TaWC (space group C2/m), -2.4% equibiaxial strain in (001) / MACE-MPA-0 (machine-learned potential) / average volume per atom: 12.8 Å3/atom
TiCoCu2 (space group P4mm), +0.5% equibiaxial strain in (001) / EAM (force field) (remark: doubtful: it relaxed to a cell whose proportions differ from the given one's by over 8%) / average volume per atom: 13.2 Å3/atom
WMoS2Se2 (space group P-6m2), -1% biaxial strain in the (0001) plane / PBE+D3(BJ) / average volume per atom: 18.2 Å3/atom
KTaO3 (space group Pm-3m), started as R3c / DFT (PBEsol) / average volume per atom: 12.7 Å3/atom [experiment: volume 12.69 Å³/atom (298 K, diffraction)]
Fe2CoCu (space group P2/m), +1.2% equibiaxial strain in (001) / DFT (LDA) / average volume per atom: 10.9 Å3/atom
Au3In2 (space group P-3m1) / PET-OMat-S (machine-learned potential) / average volume per atom: 22.0 Å3/atom
Ta2Nb2VN5 (space group C2/m) / DFT (PBEsol) / average volume per atom: 10.2 Å3/atom
HfCrCN (space group R3m), under an applied pressure of 5 GPa / MACE-MPA-0 (machine-learned potential) / average volume per atom: 9.8 Å3/atom